Computed values

HfTiRu2 [Fm-3m] | DFT-r2SCAN | energy of formation: -0.8 eV/atom
Mo2Ta3(11-20) [R-3m] | DFT-r2SCAN | surface energy: 2.9 J/m2
ZrGa2I6 [R-3] | DFT-HSE06 | calculated band gap: 1.7 eV
Nb3Sr4O10(001) [P21/c] | r²SCAN+rVV10 | work function: 2.3 eV
PbGe2I6 [R-3m] | r²SCAN+rVV10 | shear modulus: 9 GPa | Young's modulus: 24 GPa
Sr2SiS4 [P21], (010) surface | r²SCAN+rVV10 | surface energy: 0.5 J/m2
NbBO4 [I41/amd] | DD-r²SCANH with spin-orbit coupling | calculated band gap: 4.7 eV
TaKB2O6 [Pmn21] | HSE06+D3 | volume: 13 Å³/atom
AuPtBa6 [P-31c] | DFT-r2SCAN | largest atomic moment: 0.02 μB | magnetisation: 0.01 T | size of the spin polarisation at Fermi level: 2 %
Ti3VMo [P21/m], no spin | DFT-r2SCAN | volume: 16 Å³/atom
Ti2CaN3(010) [Immm] | RPBE | adsorption energy of H by RPBE: -0.17 eV | adsorption energy of OH by RPBE: -1.158 eV | adsorption energy of H less that of OH by RPBE: 0.99 eV
tantalum tetratelluride (TaTe4) [P4/mcc] | r²SCAN+rVV10 | shear modulus: 25 GPa | Young's modulus: 62 GPa
Ta3Ru5B2 [P4/mbm] | DFT-r2SCAN | net moment: 0.0 μB/atom
EuLiH3 [Pm-3m] | DFT-r2SCAN | volume: 10 Å³/atom; vs lab value: volume = 10.87 Å³/atom (diffraction)
In3Li2SbO8 [P4332] | DFT-r2SCAN | volume: 13 Å³/atom
Pd9Ba2Sb3 [C2/c], cobalt interstitial | DFT-r2SCAN (remark: with the framework broken) | binding energy of one added Co atom: -1.35 eV